Calculations on hexagonal GaP with GFN1-xTB (tight binding) yield a bulk modulus of 69 GPa. When GaP (zincblende, F-43m) is measured, the bulk modulus is 88.7 GPa.

With PBE, we obtain for theta-TaN (P-6m2) a bulk modulus of 340 GPa. Experimentally, it has a bulk modulus of 369 GPa (powder, synchrotron XRD in a diamond anvil cell to 41 GPa).

Calculations on cubic MnCo3Fe4 (Im-3m) with PET-OMat-S (machine-learned potential) yield a bulk modulus of 195 GPa.

Calculations on TiMoCo4 (Pmma) with PET-OMat-S (machine-learned potential) yield a bulk modulus of 189 GPa.

Calculations on Ni (Fm-3m) with PBEsol yield a bulk modulus of 228 GPa. Measurements on it find a bulk modulus of 176 GPa (polycrystal, annealed, commercial purity).

With PET-MAD-S 1.6 (machine-learned potential), we obtain for B2 TiRu a bulk modulus of 167 GPa.

Calculations on simple cubic Sn with r2SCAN yield a bulk modulus of 54 GPa. In the lab, Sn (I41/amd) shows a bulk modulus of 52.3 GPa.

Calculations on cubic NbN (Fm-3m) (keeping the ZrN lattice) with PBEsol yield a bulk modulus of 193 GPa. Experimentally, unstrained NbN (Fm-3m) has a bulk modulus of 292 GPa (single crystal, from measured single-crystal elastic constants).

With PBEsol, we obtain for tetragonal GaScN2 (P4/mmm) (keeping the ScAlN2 lattice) a bulk modulus of 258 GPa.

With PET-OMat-S (machine-learned potential), we obtain for TaVCN (P-6) a bulk modulus of 278 GPa.

Calculations on Co3ZnN (Pm-3m) with MACE-MPA-0 (machine-learned potential) yield a bulk modulus of 219 GPa.

With r2SCAN, we obtain for In3AlP3Sb (Amm2) a bulk modulus of 64 GPa.

Calculations on rhombohedral AuNiMn2Sb2 (R3m) with PET-OMat-S (machine-learned potential) yield a bulk modulus of 89 GPa.

With PBE+D3(BJ), we obtain for hexagonal Na6SbBi (P-6m2) a bulk modulus of 21 GPa.

Calculations on rock-salt TaC with PBE yield a bulk modulus of 328 GPa. Experiment gives it a bulk modulus of 330 GPa.

Calculations on orthorhombic OsPAs (Pmn2_1) with PBE yield a bulk modulus of 187 GPa.

With PBEsol, we obtain for trigonal ZnCdTe2 (P3m1) a bulk modulus of 45 GPa.

Calculations on HgZnSe2 (P3m1) with PBEsol yield a bulk modulus of 56 GPa.

With PET-OMat-S (machine-learned potential), we obtain for trigonal Al2Ga2N3Sb (P3m1) a bulk modulus of 98 GPa.

With MACE-MPA-0 (machine-learned potential), we obtain for orthorhombic Sn3Ge3Si4 (Imm2) a bulk modulus of 64 GPa.

Calculations on zinc-blende SnGe with PBE yield a bulk modulus of 46 GPa.

Calculations on tetragonal PbBeS2 (P4/mmm) with PET-OMat-S (machine-learned potential) yield a bulk modulus of 62 GPa.

With MACE-MPA-0 (machine-learned potential), we obtain for rhombohedral AlBiSc2O6 (R3) a bulk modulus of 144 GPa.

Calculations on rhombohedral NiO (R-3m) with PBEsol yield a bulk modulus of 224 GPa. Experiment gives it a bulk modulus of 173.7 GPa (298 K, Voigt-Reuss-Hill average of measured pseudocubic elastic constants).